According to GW (G₀W₀@HSE06), Be4RbAs3 (P4/mmm) has a calculated energy gap of 1.3 eV. According to DFT-HSE06, TiHfN2O (I4mm) (-1.6% biaxial strain in the (110) plane) has a calculated energy gap of 2.0 eV. According to DFT (LDA), TaRu2Cu (Fm-3m) has a calculated energy gap of 0.0 eV. At the LAK level, HfTiCrN3 (Imm2) shows a calculated energy gap of 0.0 eV. According to DFT (LDA), Au4Ta (I4/m) has a calculated energy gap of 0.0 eV. According to GW (G₀W₀@r2SCAN), BaSb2O4 (R-3m) has a calculated energy gap of 3.1 eV. At the DFT-HSE06 level, In2ZnHfLi2 (I4mm) shows a calculated energy gap of 0.0 eV. At the DD-RSH-CAM level, CdGe2O2Br2 (C2/m) shows a calculated energy gap of 3.8 eV. According to SOGGA11-X, IrKS2 (R3m) (+3% uniaxial strain along [0001], other dimensions held) has a calculated energy gap of 4.3 eV. According to DFT-HSE06, SnBeBaO4 (Cm) has a calculated energy gap of 4.4 eV. At the DFT-HSE06 level, digallium triselenide (Ga2Se3) (I41md) (+2.4% biaxial strain in the (001) plane) shows a calculated energy gap of 2.7 eV. In the lab, unstrained Ga2Se3 (β, Cc) shows a band gap of 2.04 eV (77 K, indirect, electroabsorption). At the DFT-HSE06 level, CoCuIn3 (P3m1) (+3% biaxial strain in the (11-20) plane, other dimensions held) shows a calculated energy gap of 0.0 eV. At the TASK level, Li4Cs2Br5Cl (I-42m) (at 1.5 GPa) shows a calculated energy gap of 7.3 eV. At the PBEsol+DMFT level, Mo2Ta (P4/nmm) shows a calculated energy gap of 0.0 eV. According to DFT-HSE06, Al3NiCoRu (P3m1) has a calculated energy gap of 0.0 eV. According to DFT-HSE06, Sr4Te3S (Pm-3m) has a calculated energy gap of 2.6 eV. According to evGW0@r2SCAN, AlGa2As3 (I-4m2) (on the lattice of Ga2AlP3) has a calculated energy gap of 1.8 eV. According to DFT-HSE06, TlK2AsCl6 (R3) (+0.8% biaxial strain in the (11-20) plane) (remark: doubtful: the cells may differ in a second way, such as a distortion that only some of them made, so their differences needn't come from the stated change) has a calculated energy gap of 3.2 eV. At the DFT-HSE06 level, gadolinium niobate (GdNbO4) (P2/c) shows a calculated energy gap of 5.0 eV. When GdNbO4 (monoclinic fergusonite, C2/c) is measured, the band gap is 4.93 eV (powder, UV-vis diffuse reflectance). At the GFN1-xTB (tight binding) level, AlB5P5As (Pm) (+1% uniaxial strain along [010]) shows a calculated energy gap of 0.5 eV. According to TASK, MnCuZn6 (P4/mmm) has a calculated energy gap of 0.0 eV. According to BEEF-vdW, TiMnPt2 (I4/mmm) has a calculated energy gap of 0.0 eV. According to evGW0@PBEsol, Sc2S2Te (Immm) (+4.5% biaxial strain in the (100) plane, other dimensions held) has a calculated energy gap of 2.2 eV. According to v2-sregTM, Cd3BeTe4 (Pmm2) has a calculated energy gap of 1.4 eV.